Calculated properties

Within r2SCAN, V2CdO6 (Pbcn, orthorhombic) is found to have a shear elastic modulus of 48 GPa and a Young's modulus of 128 GPa.

Sn2WV (P-3m1, trigonal) was studied in r2SCAN (remark: the magnetic order is undecided), where its net magnetic moment μ equals 0.01 μB per atom.

Within r2SCAN, In5Gd3O12 (P-3m1, trigonal) is found to have a net magnetic moment μ of 0.00 μB per atom.

FePtSi (Pnma) was studied in r2SCAN, where its calculated VBM–CBM gap equals 0.00 eV.

Within HSE06, SrTe (P63/mmc, hexagonal) is found to have a calculated smallest direct band-gap energy Eg,dir of 2.92 eV. As measured, SrTe (Fm-3m) has a smallest direct gap of 3.6 eV (optical spectroscopy).

Within HSEsol, CuNa2Sb (Cmcm, orthorhombic) is found to have a formation energy of -0.37 eV per atom.

B2N2Se (P1, triclinic) was studied in diffusion Monte Carlo on cohesion (with LDA's fixed nodes, against r2SCAN), where its ΔE_coh (DMC − DFT) equals -0.04 eV per atom.

Within r2SCAN+U, SrBiCoSbO6 (Pc) is found to have a mass density of 7.39 g cm⁻³.

Within r2SCAN, CuPtNi (I4mm, tetragonal) is found to have a compression modulus of 204 GPa.

Within RPBE, calcite-type AlBO3 (compare: mixture) is found to have a RPBE equilibrium volume of 8.36 Å³ per atom and an energy of formation E_f at the RPBE level of -2.495 eV per atom. Experimentally, it has a volume of 7.91 Å³/atom (diffraction).

Within r2SCAN, MoRuScO6 (P21/c, monoclinic) is found to have a formation energy of -2.26 eV per atom.

CuFeO3H2F (P1, triclinic) was studied in r2SCAN+U+rVV10, where its compression modulus equals 128 GPa.